DFT results

PBEsol predicts that trigonal Sm2O2S (P-3m1) has a net moment of 2.0 μB/atom. Experimentally, MnNi2Sb (Fm-3m) has a saturation moment per atom of 0.8175 μB (low-temperature magnetization). PBEsol gives L21 MnNi2Sb a net moment of 1.0 μB/atom. HSE06 gives monoclinic AgMnO2 (C2/m) (remark: not the ground state) a net moment of 1.0 μB/atom. In experiments on MnFeAl2 (alloy, Pm-3m), the saturation moment per atom is 0.4725 μB (5 K, vibrating sample magnetometry). MN12-SX predicts that tetragonal MnFeAl2 (P4/mmm) has a net moment of 0.7 μB/atom. WC predicts that cubic NbAlCo4 (F-43m) has a net moment of 0.0 μB/atom. BEEF-vdW gives cubic Mn2RuSn (F-43m) (-1% biaxial strain in the (111) plane) a net moment of 1.8 μB/atom. TPSS predicts that trigonal SrFe2O6 (P-31m) (remark: not the ground state) has a net moment of 0.7 μB/atom. r2SCAN predicts that orthorhombic Mo2MnVPt4 (Cmmm) (remark: doubtful) has a net moment of 0.3 μB/atom. SCAN+rVV10 predicts that MnAg2AuS4 (I-42m) (+1% biaxial strain in the (001) plane) has a net moment of 0.3 μB/atom. r2SCAN predicts that tetragonal MgCoGa (I4mm) has a net moment of 0.2 μB/atom. HSE06 gives trigonal HgMn3SeTe3 (P3m1) (on the lattice of HgZn3SeTe3) a net moment of 1.9 μB/atom. PBEsol+SOC gives tetragonal MnSnAl (P4_2/mmc) a net moment of 0.5 μB/atom. rev-vdW-DF2 gives tetragonal Fe5Ni (P4/mmm) (+1.5% uniaxial strain along [001]) (remark: not the ground state) a net moment of 2.1 μB/atom. LDA predicts that cubic HfMnCuRh (F-43m) (on the lattice of HfMnIrRh) has a net moment of 1.0 μB/atom. Experimentally, unstrained VPt3 (I4/mmm) has a saturation moment per atom of 0.025 μB (4.2 K, high-field magnetization to 150 kOe). BEEF-vdW predicts that D022 VPt3 (I4/mmm) (+3% biaxial strain in the (100) plane) has a net moment of 0.2 μB/atom. r2SCAN gives KTiF2Br2 (P4/mmm) a net moment of 0.2 μB/atom. revTPSS predicts that trigonal VMoSe3Te (P3m1) has a net moment of 0.2 μB/atom. HSE03 gives orthorhombic TiAg (Pmma) (+1.2% biaxial strain in the (010) plane) a net moment of 0.7 μB/atom. LDA predicts that B2 CoHf (on the lattice of CoIn) has a net moment of 0.1 μB/atom. r2SCAN predicts that tetragonal ZrVBi (I4/mmm) has a net moment of 0.2 μB/atom. LDA predicts that tetragonal Rb2CrH5 (P4/mmm) (remark: not the ground state) has a net moment of 0.4 μB/atom. HSE06 predicts that orthorhombic MnIr2 (Cmmm) (+1.2% uniaxial strain along [010]) has a net moment of 1.1 μB/atom. Measurements on MnCoRhSn (F-43m) find a saturation moment per atom of 1.208 μB (5 K, SQUID magnetometry). WC gives orthorhombic MnCoRhSn (Pmmm) a net moment of 1.2 μB/atom. r2SCAN+rVV10 gives triclinic CoSnCl5F (P1) a net moment of 0.4 μB/atom. r2SCAN predicts that V4In3 (P6/mmm) (on the lattice of Ti4In3) (remark: doubtful) has a net moment of 0.6 μB/atom. LDA predicts that Hf3MoZr2C2N4 (Amm2) has a net moment of 0.0 μB/atom. EV93 gives cubic NbCoSi (F-43m) (on the lattice of VCoSi) a net moment of 0.0 μB/atom. HSE06 predicts that tetragonal Cu2MnSiSe4 (I-42m) has a net moment of 0.6 μB/atom. optB86b-vdW predicts that MgMnAl (Pmmm) has a net moment of 0.7 μB/atom. N12 gives TiWCrC3 (P3m1) a net moment of 0.2 μB/atom. OFR2 predicts that monoclinic TiVS4 (P2/m) has a net moment of 0.2 μB/atom. r2SCAN+rVV10 predicts that tetragonal Na2MnSnS4 (I-4) (+1% biaxial strain in the (001) plane) (remark: doubtful: it relaxed to a cell whose proportions differ from the given one's by over 8%) has a net moment of 0.0 μB/atom.